crystal; symmetry; system; method; remark; result; measured
Hf2ZrSi3N8; P1; +2% biaxial strain in the (010) plane; optB88-vdW; -; calculated electronic band gap 2.52 eV; -
LiIn₄F₅; R3̄m; -; SevenNet-0 (machine-learned potential); -; lowest zone-centre optic mode frequency (negative when imaginary) -174.4 cm-1; -
WSiC2; P3m1; P3m1 order with 12% unlike pairs; PET-OMat-S (machine-learned potential); -; energy relative to the ordered P63mc structure -110.2 meV/atom; -
ZnMg₃O₄; Pmmm; under uniaxial strain of -2% in the [100] direction; DFT-PBEsol; -; "strain-induced change in total energy 3.584 meV/atom; uniaxial stress (+ tensile, − compressive) -6.074 GPa"; -
SrTiO3; P4mm; at 5 GPa; DFT-PBEsol; -; "ε∞ (isotropic average) 6.334; static refractive index n(0) averaged over directions 2.517; optical anisotropy Δn (ne − no) 0.000"; "SrTiO3 (Pm-3m) at ambient pressure: refractive index 2.49 (average index, visible); SrTiO3 (cubic perovskite, Pm-3m) at ambient pressure: electronic permittivity 5.1 (single crystal, ellipsometry); SrTiO3 (phase not stated) at ambient pressure: size of the birefringence 0.001 (single crystal, 99% 18O-substituted, ferroelectric, approximate low-temperature maximum, zero field, rotating analyzer)"
Sn5Si7; Cm; +2% biaxial strain in the (001) plane; PET-OMAD-S (machine-learned potential); -; volume per atom 26.1 Å³ per atom; -
Ga₃PAs₂; I4̄m2; -; DFT (r2SCAN); without LO-TO splitting; ω_max(Γ) 355 cm-1; -
YHF; F4̄3m; pressure: 12 GPa; DFT (LDA); -; volume per atom 11.2 Å³ per atom; -
2H delafossite GaCuO₂; -; -; WC; doubtful; harmonic mean of the directional hole effective masses 3.455 m₀; -
Nb₂TaTi₃C₆; P2/m; [100]–[001] shear strain: +4.5%; DFT (r2SCAN); -; "density of electronic states g(E) within roughly 0.4 eV on either side of the Fermi level 0.285 states/eV per atom; strain-induced change in total energy 15.00 meV/atom; shear component of the stress tensor 9.883 GPa"; -
TaHgSeS₂; -; two-dimensional crystal; HSE06@PBE; -; conduction band minimum below the vacuum level 4.19 eV; -
HgCdSSe; R3m; -; optB88-vdW; without LO-TO splitting; ω_max(Γ) 255 cm-1; -
Ge₃Si₅; P3m1; biaxial ε∥ = -2%, (0001) plane; DFT-PBE; -; calculated min. direct gap 0.662 eV; -
WMoN2; Pmm2; -; SevenNet-0 (machine-learned potential); -; volume per atom 10.4 Å³ per atom; -
Ru₂Co₃Si₁₀; I4/mmm; -; PET-OMat-S (machine-learned potential); -; volume per atom 13.8 Å³ per atom; -
Al₅V₂Ge₅; Cmcm; -; DFT-PBE; -; volume per atom 16.7 Å³ per atom; volume 16.61 Å³/atom (293 K, diffraction)